Computed values

Calculations on metaboric acid (P212121, no. 19) with r2SCAN yield an average volume per atom of 7.0 A^3/atom. When HBO2 (P21/c) is measured, the volume is 8.87 Å³/atom (diffraction).
With PBE, we obtain for hexagonal lithium cadmium borate an average volume per atom of 11.2 A^3/atom. Experimentally, it has a volume of 10.83 Å³/atom (diffraction).
Calculations on Ta6MnNi2 (I4/mcm, no. 140) with r2SCAN yield an average volume per atom of 15.7 A^3/atom.
With r2SCAN, we obtain for NaCaGa2Sn2 (P63/mmc, no. 194) an average volume per atom of 26.5 A^3/atom.
Calculations on Ni2TeO6 (P312, no. 149) with PBE yield an average volume per atom of 10.5 A^3/atom.
With r2SCAN+rVV10, we obtain for CaCuAs (P63/mmc, no. 194) an average volume per atom of 19.6 A^3/atom.
Calculations on DyZnSb2 (P4/nmm, no. 129) with r2SCAN yield an average volume per atom of 24.4 A^3/atom.
With r2SCAN, we obtain for AgAlSnS4 (Imma, no. 74) an average volume per atom of 20.6 A^3/atom.
Calculations on olivine-type calcium thiosilicate with HSE06 yield an average volume per atom of 24.9 A^3/atom.
With r2SCAN, we obtain for SrEuSn2O6 (Cmmm, no. 65) an average volume per atom of 13.4 A^3/atom.
With HSE06, we obtain for KSbO2 (C2/c) an average volume per atom of 19.6 A^3/atom.
With r2SCAN+rVV10, we obtain for La2ICl2 (C2/m, no. 12) an average volume per atom of 33.2 A^3/atom.
Calculations on NiPoF6 (I4/m, no. 87) with r2SCAN+U yield an average volume per atom of 16.7 A^3/atom.
Calculations on MoNBr2 (Ama2, no. 40) with r2SCAN+rVV10 yield an average volume per atom of 23.4 A^3/atom.
Calculations on GdCrRuB6 (Imm2) with r2SCAN yield an average volume per atom of 9.6 A^3/atom.
Calculations on GaCrSe3 (P-3m1) with r2SCAN+rVV10 yield an average volume per atom of 22.6 A^3/atom. Experimentally, GaCrSe3 (Pnma) has a volume of 23.41 Å³/atom (diffraction).